DFT results

At the GW (G0W0 from PBE) level, aluminum tantalate (No. 12) (-3.6% (001) biaxial strain) shows a calculated E_g of 6.27 eV. According to PBE, Ti₃SiO₈ (No. 10) has a calculated E_g of 1.51 eV. According to PBE0@PBE, ordered La₄N₂Te₁.₅Se₁.₅ (No. 6) has a calculated E_g of 2.08 eV. At the PBE+rVV10L level, CoNi₃Ge₂Si₂ (No. 99) shows a calculated E_g of 0.00 eV. Experimentally, TiO2 (P42/mnm) has a band gap of 3.0 eV (rutile). At the LDA level, rutile titanium dioxide (No. 136) shows a calculated E_g of 1.71 eV. At the HSE06 level, In₃P₂As (No. 119) (+0.8% (100) biaxial strain) shows a calculated E_g of 0.93 eV. According to LDA, Hf2SSe2Te (P3m1) (+2.4% biaxial strain in the (0001) plane, other dimensions held) has a calculated E_g of 0.00 eV. Experimentally, Hf0.5Ti0.5O2 (orthorhombic, Pbcn) has an optical gap of 3.42 eV (film, annealed, indirect allowed transition, XPS Hf:Ti 0.38:0.62, optical absorption). According to GW (G0W0 from PBE), ordered Hf₀.₅Ti₀.₅O₂ (No. 119) (-1% (001) biaxial strain) has a calculated E_g of 4.15 eV. At the HSE06@PBE level, SnPbO2 (Cmc21) (+3% biaxial strain in the (001) plane) shows a calculated E_g of 2.22 eV. At the LDA level, Cs₃MnBr₅ (No. 140) shows a calculated E_g of 2.72 eV. According to HSE06, ordered In₀.₅Ga₀.₅Se₀.₇₅Te₀.₂₅ (No. 156) has a calculated E_g of 0.66 eV. At the PBE+D3 level, InGaNAs (No. 156) (+1.6% (0001) biaxial strain) shows a calculated E_g of 0.00 eV. At the PBE0@PBE level, CdZnNb2S7 (C2) (+1.5% biaxial strain in the (001) plane, other dimensions held) shows a calculated E_g of 2.32 eV. At the PBE level, ordered Sr₀.₅Ca₀.₅TaO₃ (No. 38) shows a calculated E_g of 0.00 eV. As measured, ZrO2 (Fm-3m) has a band gap of 5.8 eV (cubic fluorite, indirect). At the PBEsol level, cubic ZrO2 (Fm-3m) shows a calculated E_g of 3.28 eV. According to PBE, Ti₂CO (No. 166) (same cell size and shape as Hf₂CO) has a calculated E_g of 0.00 eV. At the PBEsol level, InAl₂As₂Sb (No. 44) (-3% strain along the [001] axis, no transverse cell relaxation) shows a calculated E_g of 0.58 eV. At the r2SCAN0 level, Hf2TiS3Se3 (P3m1) (+2.4% biaxial strain in the (0001) plane, other dimensions held) shows a calculated E_g of 1.83 eV. According to HSE06, SnSi11 (R3) has a calculated E_g of 0.86 eV. According to HSE06@PBE, ordered Ge₀.₇₅Si₀.₂₅O₂ (No. 12) has a calculated E_g of 4.29 eV. Measurements on K2PdC2 (P-3m1) find an optical gap of 2.55 eV (at the absorption edge's inflection point, at an unstated temperature, by diffuse reflectance, on a powder). At the PBEsol+SOC level, K₂PdC₂ (No. 164) (same cell size and shape as Rb₂PdC₂) shows a calculated E_g of 1.15 eV. In experiments on SnO2 (P42/mnm), the band gap is 3.5 eV (approximate). According to LDA (VWN)+SOC, rutile SnO2 (P42/mnm) has a calculated E_g of 0.83 eV. According to HSE06@PBE, ordered GaP₀.₄As₀.₄Sb₀.₂ (No. 8) has a calculated E_g of 1.29 eV. At the rSCAN level, cadmium germanium nitride (No. 156) (+3% (101̄0) biaxial strain) (remark: doubtful: the gap is so narrow that the bands may be crossed or inverted) shows a calculated E_g of 0.04 eV. According to B3LYP, tetragonal perovskite lead titanate has a calculated E_g of 3.59 eV. At the PBE+D3(BJ) level, Ba₂ZnSb₂ (No. 72) shows a calculated E_g of 0.27 eV. At the PBEsol level, BaAg2Se2 (I4/mmm) shows a calculated E_g of 0.64 eV. At the PBEsol level, RuCo₃Si₄ (No. 146) shows a calculated E_g of 0.00 eV. At the PBE0@PBE level, Ga₂AsBr (No. 160) (+1% (0001) biaxial strain) (remark: doubtful: the step to a band edge, which was taken from another method's bands, may not hold here) shows a calculated E_g of 2.19 eV. According to r2SCAN, a sheet of titanium dibromide has a calculated E_g of 0.35 eV. According to PBEsol, ordered Ga₀.₅Al₀.₅Sb (No. 156) (-0.75% [112̄0] uniaxial strain) has a calculated E_g of 0.27 eV. According to LDA, ordered CuGa₀.₅Al₀.₅S₂ (No. 82) (same cell size and shape as Cu₂GaAlSe₄) has a calculated E_g of 0.62 eV.